Computed values

Pd2ZrSr in P4/mmm, -0.5% (001) biaxial strain by PET-OMAD-S (machine-learned potential) (remark: without LO-TO splitting) -> highest zone-center phonon frequency 176 cm-1
Ti3SeO5 in P31m by HSE06+D3 -> computed smallest direct gap 3.149 eV
HfZnCu2S2Te2 in Fmm2, at 4 GPa by hybrid DFT (HSE06) -> volume 22.6 Å³/atom
Sn3InAu4 in Pmm2, at the lattice parameters of Au4AgSn3 by hybrid DFT (HSE06) (remark: without LO-TO splitting) -> highest zone-center phonon frequency 174 cm-1
PdHfGeSi in Pmn2_1 by DFT (r2SCAN) -> lowest optical phonon at the zone centre (negative if imaginary) 73.18 cm⁻¹
LaO in Fm-3m by DFT (LDA) -> volume 16.2 Å³/atom
Cu2HfY3 in P4/mmm by optPBE-vdW -> density of states within about 0.2 eV of the Fermi level 0.957 states/eV per atom
HfSi in Pnma, at the lattice parameters of TiSi by r2SCAN-L -> computed band gap 0.00 eV
CuRuMo2 in Cmmm, at the lattice parameters of Ta2RuCu by r2SCAN+D3(BJ) -> computed band gap 0.00 eV
In5AlSb6 in P3m1 by r2SCAN+rVV10 -> formation energy -0.18 eV/atom
Mg4GeTe3S2 in Cm by EV93 -> hole mass (harmonic mean over directions) 0.153 m_e
BiAlSe in P2_1/m, uniaxial strain ε = -1.2% along [010] by rVV10 -> computed smallest direct gap 0.424 eV
Y2SbSe in R-3m, at the lattice parameters of Sc2SbSe by DFT-PBEsol (remark: without LO-TO splitting) -> highest zone-center phonon frequency 257 cm-1
BiLaNa2S4 in P2/m by DFT-PBEsol -> bulk modulus 42 GPa
pyrite-type RuS2 in Pa-3 by PET-OMAD-S (machine-learned potential) -> volume 14.5 Å³/atom; vs measured: volume 14.72 Å³/atom (diffraction)
Si2GeSn in P3m1, (10-10) biaxial strain, ε_∥ = -3%, ε_⊥ = 0 by WC -> density of states within about 0.2 eV of the Fermi level 0.147 states/eV per atom, energy relative to the unstrained cell 23.96 meV/atom, mean in-plane stress, positive in tension -5.559 GPa
Zn3Se2O in Cmc2_1 by DFT (r2SCAN) -> density 5.593 g/cm³, mean distance to the nearest neighbour 2.145 Å, lattice constant a 11.35 Å, lattice constant b 6.374 Å, lattice constant c 6.078 Å, mean distance from O to its 4 nearest neighbours 2.000 Å
Ca2SnO4 in Pbam, at 9 GPa by DFT (r2SCAN) (remark: without LO-TO splitting) -> highest zone-center phonon frequency 657 cm-1
SnGe2Si5 in I-42m by AM05 -> formation energy 0.07 eV/atom
AlB2N2P in I-4m2, at 5 GPa by DFT-PBEsol -> volume 9.1 Å³/atom
Ba2Sr2AsBiO in Imm2 by DFT-PBEsol -> hole mass (harmonic mean over directions) 0.229 m_e, shear modulus (Hill average) 22.03 GPa, Young's modulus (Hill average) 55.54 GPa, highest zone-centre vibration of the computed cell 313.4 cm⁻¹, energy of mixing from Sr4AsBiO and Ba4AsBiO in the I4mm structure 8.866 meV/atom, Poisson's ratio (Hill average) 0.261
K2Li2SSe in P4mm by PET-MAD-S 1.6 (machine-learned potential) -> formation energy -1.44 eV/atom
NiPt5Fe2 in I4/mmm by hybrid DFT (HSE06) -> computed band gap 0.00 eV
ZnSnF6 in Fm-3m by DFT (LDA) -> volume 15.1 Å³/atom; vs measured: ZnSnF6 (R-3): volume 13.55 Å³/atom (diffraction)
L12 SnPd3 in Pm-3m, (001) biaxial strain, ε_∥ = +3.6%, ε_⊥ = 0 by AM05 -> lowest optical phonon at the zone centre (negative if imaginary) 83.76 cm⁻¹
Sn5GeSi3C in Cm, -1.5% biaxial strain in the (001) plane by DFT-PBEsol -> density of states within about 0.2 eV of the Fermi level 0.068 states/eV per atom, energy relative to the unstrained cell 4.014 meV/atom, mean in-plane stress, positive in tension -1.752 GPa
RhIrW2 in Cmmm by RPA@r2SCAN -> formation energy -0.24 eV/atom
AlIn2N3 in P3m1 by hybrid DFT (HSE06) -> volume 13.7 Å³/atom
ZnHg2CdTe4 in P-4m2, -1% (110) biaxial strain by GAM -> energy relative to the unstrained cell 0.986 meV/atom, mean in-plane stress, positive in tension -0.357 GPa
LaH2Br in R-3m, at 4.5 GPa by HSE06+D3 -> volume 16.7 Å³/atom
Zr3Se4Te2 in P-3m1, on the lattice of Sn3Se4Te2 by HISS -> computed band gap 0.52 eV
In4AlAs2Bi3 in Imm2 by SOGGA -> volume 32.2 Å³/atom